Computed values

| Formula | Space group | Case | Functional | Remark | Result | measured |
|---|---|---|---|---|---|---|
| In4Si3GeO14 | R-3m | - | r2SCAN | - | photon energy at which the absorption coefficient reaches 10 μm⁻¹ 4.573 eV; optical reflectivity at a wavelength of 589 nm 10.92 %; 589 nm refractive index 1.987; optical extinction coefficient at a wavelength of 589 nm 0.000; 193 nm refractive index 2.272; optical extinction coefficient at a wavelength of 193 nm 0.428 | - |
| pyrochlore In2Ge2O7 | - | +1.5% biaxial strain in the (111) plane | HSE06 | - | cell volume per atom 10.6 Å3/atom | unstrained In2Ge2O7 (C2/m): volume = 12.54 Å³/atom (diffraction) |
| tetragonal Ag2LiSbTe4 | I-42m | - | r2SCAN | - | cell volume per atom 33.2 Å3/atom | - |
| hexagonal CuPd6Sb2 (copper palladium antimonide) | P-62m | - | PET-OMat-S (machine-learned potential) | without LO-TO splitting | top zone-centre optical mode 207 cm⁻¹ | - |